Compound & Space group & System & Theory & Remark & Result & experiment \\
\hline
Ni2PI & P-6m2 & - & HSEsol & - & calculated energy band gap 0.00 eV & - \\
rhombohedral Na₂HfMoO₆ & R3, rhombohedral & +1.5% uniaxial strain along [1-100], other dimensions held & PBEsol & doubtful & electron effective mass m* 0.58 m_e & - \\
trigonal HfVWN₃ & P3m1, trigonal & at 4.5 GPa & PBE & doubtful: the cell's symmetry or starting geometry may have kept it from a lower structure & average volume per atom 10.1 A^3/atom & - \\
trigonal WMoS₃Se & P3m1, trigonal & +2.4% biaxial strain in the (0001) plane & LDA & - & electron effective mass m* 0.36 m_e & - \\
tetragonal La₂RuAlO₆ & P4/mmm, tetragonal & - & PBE & - & magnetic moment per atom 0.07 Bohr magnetons per atom & - \\
orthorhombic ordered Ta₀.₅Nb₀.₅Sb & Imm2, orthorhombic & - & LDA & without LO-TO splitting & maximum zone-center phonon frequency (no LO-TO splitting) 245 cm^-1 & - \\
monoclinic V₅SnN₆ & C2/m, monoclinic & - & PBEsol & - & calculated energy band gap 0.00 eV & - \\
trigonal ScInGa₂O₆ & P3̄m1, trigonal & - & LDA & - & ΔHf -2.50 eV/atom & - \\
trigonal PtSnWSe₆ & P3m1, trigonal & at 1 GPa & PBEsol & - & near-Fermi-level density of states (DOS, window half-width ≈ 0.2 eV) 0.198 states/eV per atom & - \\
smithsonite (zinc(II) carbonate) & R3̄c, rhombohedral & - & vdW-DF-cx+U & - & average volume per atom 8.8 A^3/atom & volume = 9.39 Å³/atom (diffraction) \\
monoclinic ordered Ge₀.₅Sn₂.₅N₄ & Pm, monoclinic & - & optB88-vdW & - & ΔHf 0.23 eV/atom & - \\
3C-carborundum & F4̄3m, cubic & +3% biaxial strain in the (111) plane, other dimensions held & rSCAN & - & ΔE vs. the undeformed cell 33.79 meV/atom; half-trace of the in-plane stress tensor (compression negative) 16.48 GPa & - \\
monoclinic Zn₂SiGeP₄ & Pc, monoclinic & +3.6% biaxial strain in the (010) plane & r2SCAN & - & average volume per atom 20.5 A^3/atom & - \\
tetragonal PbCuS₂ & P4/mmm, tetragonal & - & MACE-MPA-0 (machine-learned potential) & without LO-TO splitting & maximum zone-center phonon frequency (no LO-TO splitting) 259 cm^-1 & - \\
rhombohedral AgNaBr₂ & R3̄m, rhombohedral & on the lattice of AgNaCl2 & PBEsol & without LO-TO splitting & maximum zone-center phonon frequency (no LO-TO splitting) 209 cm^-1 & - \\
tetragonal perovskite strontium tin oxide & - & - & HSE06 & - & calculated energy band gap 3.08 eV & SrSnO3 (perovskite, Pnma): optical gap = 4.06 eV \\